First-principles data

formula & space group & system & theory & remark & result & experiment \\
\hline
Mn5CdS & P4/mmm & on the lattice of Mn5CdSe & r²SCAN & - & magnetic moment 0.00 μB per atom & - \\
B2 CoTi & Pm-3m & - & EAM (force field) & - & volume 14.2 Å³/atom & - \\
tetragonal Sr3HfZr2O9 & No. 123 & at the lattice parameters of Sr3HfTi2O9 & PBE & - & average nearest-neighbor distance 2.169 Å; ⟨d⟩ from the Zr site to its 6 NNs 2.009 Å & - \\
La2AgGaSb4 & P-4m2 & - & PBE & - & crystallographic density D_x 7.152 g cm⁻³; average nearest-neighbor distance 3.111 Å; a-axis lattice constant 4.464 Å; unit cell dimension c 10.98 Å; ⟨d⟩ from the Ga site to its 8 NNs 3.074 Å & - \\
cubic K2SnBr6 & Fm-3m & - & PBEsol & - & calculated minimum direct band gap 1.032 eV & - \\
YAu2Tl & Fm-3m & at 0.5 GPa & PET-OMat-S (machine-learned potential) & - & lowest Γ-point phonon frequency excluding acoustic modes (imaginary reported as negative) 58.36 cm⁻¹ & - \\
PtS2 (platinum disulfide) & - & sheet, biaxially strained in plane by +1% & PBE+SOC & doubtful & m_e* 0.41 m_0 & - \\
orthorhombic SrCaTi2O6 & No. 63 & ε_biax = -1% in the (001) plane & PBE & - & hole conductivity effective mass (directional harmonic mean) 1.565 m_0; energy relative to the unstrained structure 2.528 meV atom⁻¹; mean in-plane stress (negative in compression) -3.262 GPa & - \\
zinc-blende manganese antimonide & - & - & PBEsol & - & calculated bandgap 0.00 eV & - \\
cubic Te (tellurium) & No. 221 & - & LDA & - & volume 30.7 Å³/atom & Te (P3121): volume 34.00 Å³/atom (diffraction) \\
monoclinic Zn2ZrTiO6 & No. 12 & - & PBE & - & a-axis lattice constant 12.70 Å; lattice parameter b 3.169 Å; unit cell dimension c 6.721 Å; crystallographic density D_x 4.734 g cm⁻³; average nearest-neighbor distance 1.960 Å; angle β between the conventional lattice vectors a and c 108.4 deg & - \\
orthorhombic InAl2P3 & No. 25 & uniaxial [010] strain of +3% & MACE-MPA-0 (machine-learned potential) & - & volume 22.8 Å³/atom & - \\